Calculated properties

| formula | symmetry | case | functional | remark | result | expt. |
|---|---|---|---|---|---|---|
| LuIn2Ge | P4/mmm | - | GGA-PBEsol | without LO-TO splitting | highest Γ-point phonon frequency 157 1/cm | - |
| HgI4Mg | P-4m2, no. 115 | +1.5% biaxial strain in the (001) plane | HSE06@PBE | - | calculated direct band gap 2.648 eV | - |
| cubic boron monophosphide | - | - | GGA-PBE | - | crystal density 2.953 g cm⁻³; mean nearest-neighbour (NN) spacing 1.969 Å; unit-cell edge length a 4.547 Å; mean distance between the boron site and the 4 closest atoms 1.969 Å | density 2.97 g/cm³ (cubic, theoretical density), a = 4.537 Å (zinc blende) |
| AlGaInP3 | Cm, no. 8 | +0.8% biaxial strain in the (100) plane | MACE-MPA-0 (machine-learned potential) | - | strain energy 1.429 meV/atom; avg. in-plane stress (+ = tension) 1.256 GPa | - |
| silver chromium disulfide | R3m, no. 160 | -2% biaxial strain in the (0001) plane | GGA-PBEsol | - | unit-cell edge length a 3.406 Å; lattice parameter c 20.32 Å; crystal density 5.466 g cm⁻³; mean nearest-neighbour (NN) spacing 2.362 Å; minimum first-shell distance around Cr 2.337 Å; maximum first-shell Cr–neighbour separation r_max 2.387 Å | unstrained AgCrS2 (trigonal layered R3m): a = 3.499, c = 20.549 Å (ceramic, 300 K, powder XRD) |
| In5NP3As | Cm | - | PBE+D3(BJ) | doubtful: it includes the strain energy of another functional's geometry | heat of formation -0.1 eV atom⁻¹ | - |
| AgCu5I6 | Pm, no. 6 | +1.5% uniaxial strain along [010] | GGA-PBE | - | maximum first-shell I–neighbour separation r_max 2.825 Å; mean strain normal to the load axis -0.495 % | - |
| LaBiFe2O6 | R3 | -0.8% biaxial strain in the (0001) plane | HSE | - | magnetization M 1.0 μB/atom | - |
| C2SiSn | P-4m2, no. 115 | +2.4% biaxial strain in the (001) plane, other dimensions held | GGA-PBE | without LO-TO splitting | highest Γ-point phonon frequency 645 1/cm | - |
| MnFe2Co | P3m1 | - | MACE-MPA-0 (machine-learned potential) | - | Voigt–Reuss–Hill shear modulus 74.51 GPa; Young's modulus E in the Hill approximation 187.2 GPa; C11 260.0 GPa; C12 105.3 GPa; C13 26.96 GPa; C33 312.5 GPa | - |
| Cu3Ni3Sn2 | Pm, no. 6 | - | MACE-MPA-0 (machine-learned potential) | - | heat of formation -0.1 eV atom⁻¹ | - |
| CaMg4O5 | Immm, no. 71 | - | PBE+D3 | - | heat of formation -2.8 eV atom⁻¹ | - |
| Ge2C | P-3m1 | - | GFN1-xTB (tight binding) | - | softest optical mode frequency at q = 0 (negative if unstable) 38.74 1/cm | - |
| AlInN6Sc2Y2 | P2/m, no. 10 | -4.5% biaxial strain in the (001) plane | GGA-PBEsol | - | volume per atom 11 Å3/atom | - |
| Ga2Al3P2As3 | R3m | - | GGA-PBE | - | heat of formation -0.5 eV atom⁻¹ | - |
| L12 NbRu3 | Pm-3m, no. 221 | - | LDA | - | N(E) within ~0.2 eV of EF 1.153 states/eV per atom; average vF 4.748 10⁵ m/s | - |
| C4HfSi2Ti | P3m1, no. 156 | +1.5% biaxial strain in the (0001) plane | PET-OMAD-S (machine-learned potential) | - | strain energy 5.891 meV/atom; avg. in-plane stress (+ = tension) 4.891 GPa | - |
| Hf3N5Zr2 | C2/m, no. 12 | -2.4% uniaxial strain along [001] | optB88-vdW | - | DOS at EF 0.289 states/eV per atom | - |
| GePb | F-43m, no. 216 | +1.6% uniaxial strain along [111] | GGA-PBEsol | - | unit-cell edge length a 6.329 Å; crystal density 7.334 g cm⁻³; mean nearest-neighbour (NN) spacing 2.737 Å; minimum first-shell distance around Ge 2.737 Å; maximum first-shell Ge–neighbour separation r_max 2.752 Å; mean strain normal to the load axis -0.333 % | - |
| CdPbSe2 | R-3m, no. 166 | +3% biaxial strain in the (0001) plane, other dimensions held | LDA | - | calculated electronic band gap 0.2 eV | - |
| caesium lead iodide | I4/mcm, no. 140 | +2.4% uniaxial strain along [100] | AM05 | - | electron effective mass m* 0.18 m₀ | - |
| CdHgSe2 | P3m1 | +1% biaxial strain in the (0001) plane, other dimensions held | GGA-PBE | - | strain energy 1.789 meV/atom; avg. in-plane stress (+ = tension) 0.952 GPa | - |
| O4SnTe | Cmmm, no. 65 | - | GGA-PBE | - | calculated direct band gap 1.763 eV | - |
| MnRb2Se2 | Ibam, no. 72 | +5.4% shear strain between [010] and [100] | PBEsol+U | - | magnetization M 1.0 μB/atom | - |